Task: estimate the SCAN+rVV10 result for the (100) surface of Ag2CdSiS4 [I-42m] (11.0 Å film).
Answer: theoretical direct band gap 1.562 eV
As measured, bulk Ag2CdSiS4 (Pmn21) has a band gap of 2.56 eV (powder, diffuse reflectance).

Task: estimate the DFT-HSE06 result for the (001) Ti2ScKO6 surface [#15] (film thickness 5.9 Å).
Answer: surface energy γ 0.48 J/m2

Q: What does DFT-PBEsol give for V_{Y}^{0} (13-fold site) in RuY8 [#189] (27-site supercell, μ_Y at the Y-rich limit)?
A: The formation energy is 1.82 eV.

Task: estimate the DFT-r2SCAN result for V_{Ag}^{0} (site 4 of 5) in Ag15Pt [#187] (32-site supercell, μ_Pt at the Pt-rich limit) (remark: doubtful: it includes the strain energy of another functional's geometry).
Answer: formation energy 0.60 eV

Task: estimate the DFT-PBEsol result for V_{Au}^{0} (site 2 of 3) in Sn3Au [#5] (32-site supercell, μ_Sn at the Sn-rich limit).
Answer: formation energy 0.31 eV

Q: What does DFT-PBEsol give for As_{S} (next to 1 Mn and 2 Ni) in a sheet of NiMnS4 (substituted fraction x = 1/24) (remark: doubtful)?
A: The work function is 5.60 eV.

Task: estimate the HSE06+D3 result for a sheet of Mo2SSe2Te [Cm] (1 layer) (remark: doubtful).
Answer: electron affinity (EA) 3.85 eV

Q: What does DFT-r2SCAN give for CrLiRb2Br6 [#164]?
A: The lattice parameter along the a axis is 7.400 Å and the c-axis length is 6.402 Å.

Q: What does r²SCAN+D3(BJ)-ATM give for As_{P} (7-fold site) in WNa6P4 [#186] (substituted fraction x = 1/16) (remark: doubtful: it includes the strain energy of another functional's geometry)?
A: The ΔE_sub is 0.07 eV.

Task: estimate the DFT-HSE06 result for the (11-20) LuCsTe2 surface [#166] (film thickness 8.8 Å).
Answer: surface energy γ 0.33 J/m2

Q: What does TM give for a neutral Pt vacancy (11-fold site) in Pt5PbSi [P4/mmm] (28-atom cell)?
A: The density of states within about 0.4 eV of the Fermi energy is 0.247 states/eV per atom.

Q: What does r²SCAN+SOC give for the (110) Pt2TaMg surface [#123] (film thickness 8.1 Å)?
A: The density of states within about 0.2 eV of the Fermi energy is 0.602 states/eV per atom.

Q: What does r²SCAN+rVV10 give for a neutral Fe vacancy in CaFeSbO5 [C2/c] (32-atom cell, from the pure elements) (remark: doubtful: it includes the strain energy of another functional's geometry)?
A: The formation energy is 7.86 eV.

Q: What does DFT-r2SCAN give for orthorhombic perovskite PbCsCl3?
A: The E_f is -1.76 eV atom⁻¹.

Q: What does WC give for the (010) surface of LiMgCl2Br [P21/m] (7.5 Å film)?
A: The electron affinity (EA) is 2.17 eV.

Task: estimate the r²SCAN+D3(BJ)-ATM result for Pd12NbSc3 [#123].
Answer: density of states within about 0.4 eV of the Fermi energy 0.385 states/eV per atom

Q: What does DFT-r2SCAN give for O_{P} in NiAs-type AlP [#194] (substituted fraction x = 1/24) (remark: doubtful: two programs disagree under PBEsol)?
A: The ΔE_sub is -3.23 eV.

Q: What does DFT-PBEsol give for a film with its surfaces parallel to the (010) planes of ordered InP0.4Sb0.6 (slab thickness of about 9 Å, surface indexed in the ordered cell)?
A: The lattice parameter along the a axis is 3.928 Å, the unit cell dimension b is 21.63 Å, the nearest-neighbor distance averaged over all atoms is 2.793 Å and the thickness between the outermost atoms is 5.978 Å.

Q: What does HSE12 give for the (101) surface of Sr2SbBr [I41/amd] (11.6 Å film)?
A: The electron affinity (EA) is 1.46 eV.

Q: What does DFT-PBEsol give for ScAgCrWO8 [I-4m2]?
A: The volume per atom is 13.0 Å3/atom.

Task: estimate the BEEF-vdW result for Hg_{Al} in delta-AlLiO2 (substituted fraction x = 1/10).
Answer: total spin magnetic moment of the cell 0.999 μ_B and maximum atom-resolved spin moment 0.196 μ_B

Q: What does DFT-PBEsol give for the (100) PbSbO2I surface [#63] (film thickness 5.7 Å)?
A: The surface energy γ is 0.43 J/m2.

Task: estimate the PET-MAD-S 1.6 (machine-learned potential) result for ordered Ru2Si0.75Ge2.25 [#1].
Answer: volume per atom 14.9 Å3/atom

Task: estimate the DFT-PBEsol result for ordered Al0.5Ga1.5SeSTe [#1] (remark: doubtful).
Answer: me* 0.34 m_0